r²SCAN run on MgSnAs2 in Cm finished: heat of formation = -0.36 eV per atom
OFR2 run on NbPt8 in I4/mmm finished: density of states within about 0.2 eV of the Fermi energy = 0.872 states/eV per atom
HSE run on Sr2ZrSnO6 in Pmm2 finished: calculated energy band gap = 5.42 eV
HSE run on Al3In2P2Sb3 in Cm finished: calculated min. direct gap = 1.493 eV
r²SCAN run on karrooite (MgTi2O5) (remark: doubtful) finished: conduction-band effective mass = 1.89 m_0
mTASK run on BaSe in P63/mmc finished: calculated min. direct gap = 4.622 eV [expt.: BaSe (phase not stated): smallest direct gap 3.66 eV (2 K, at X)]
HSE run on HfTi2Cr2N5 in R3m, +1.6% biaxial strain parallel to (0001) finished: cell volume per atom = 9.9 Å³/atom
MACE-MPA-0 (machine-learned potential) run on Mn2S3 in R-3c, 4.5 GPa finished: cell volume per atom = 14.5 Å³/atom
revTPSS run on Ti4AuAsO2 in P-6m2 (remark: doubtful: it includes the strain energy of another functional's geometry) finished: heat of formation = -1.54 eV per atom
PET-OMAD-S (machine-learned potential) run on Pt2Co2GeSi3 in Pm, +5.4% shear strain between [001] and [010] finished: elastic strain energy = 13.14 meV/atom, tangential stress = 5.850 GPa
GGA-PBEsol run on wurtzite CdO in P63mc finished: crystal density = 6.543 g/cm³, average nearest-neighbor distance ⟨d_NN⟩ = 2.192 Å, unit cell dimension a = 3.637 Å, length of lattice vector c = 5.688 Å, average nearest-neighbor distance at the 4-coordinate Cd site = 2.198 Å [expt.: CdO (rock-salt, Fm-3m): density 8.15 g/cm³]
PET-OMat-S (machine-learned potential) run on EuCuAs in I41md finished: heat of formation = -0.83 eV per atom
vdW-DF2 run on Y6As2SbBi3 in C2/m, 2 GPa finished: density of states within about 0.4 eV of the Fermi energy = 0.159 states/eV per atom
SevenNet-0 (machine-learned potential) run on La2Mo2C3 in C2/m, +3% biaxial strain parallel to (100) finished: elastic strain energy = 8.609 meV/atom, average in-plane stress (tensile positive) = 2.365 GPa
r²SCAN run on CuTi2Sb3 in P-4m2 finished: unit cell dimension a = 3.792 Å, length of lattice vector c = 8.257 Å, crystal density = 7.335 g/cm³, average nearest-neighbor distance ⟨d_NN⟩ = 2.782 Å, distance from antimony to the closest atom in its first coordination shell = 2.682 Å, largest Sb–ligand distance in the first coordination shell = 2.994 Å [expt.: a = 3.924, c = 8.645 Å (diffraction)]
r²SCAN run on La3Ta2N5O2 in I4/mmm finished: calculated min. direct gap = 0.884 eV
GGA-PBEsol run on Sc2AgGa2 in P4/mbm finished: heat of formation = -0.57 eV per atom
HSEsol run on Cs2NaVClF5 in I4mm, antiferromagnetic order between adjacent (110) planes finished: calculated energy band gap = 3.48 eV
PBEsol+DMFT run on Ti2Sn in P63/mmc, -2.4% biaxial strain in the (10-10) plane finished: largest lasting magnetic moment of any d shell in the paramagnetic regime = 0.190 Bohr magnetons, largest instantaneous d-electron local moment = 1.690 Bohr magnetons, effective mass enhancement = 1.246
LDA run on CaIn3 in Pm-3m finished: softest optical mode frequency at q = 0 (negative if unstable) = 77.96 1/cm
SCAN run on CaHg3STe3 in Amm2 finished: calculated energy band gap = 0.00 eV
optB88-vdW run on SrNbNO2 in Ima2, 15 GPa finished: calculated min. direct gap = 1.225 eV [expt.: SrNbNO2 (alloy, I4/mcm) at ambient pressure: band gap 1.9 eV (optical absorption edge)]
r²SCAN run on RuPt2AgIr4 in R-3m, on the lattice of RuPt2AgCu4 finished: density of states within about 0.2 eV of the Fermi energy = 0.861 states/eV per atom, spin polarization around the Fermi energy = 18.51 %, maximum site-projected spin moment = 1.472 Bohr magnetons
GGA-PBEsol run on CsBiSSe in R3m, -0.8% biaxial strain in the (0001) plane finished: calculated energy band gap = 1.20 eV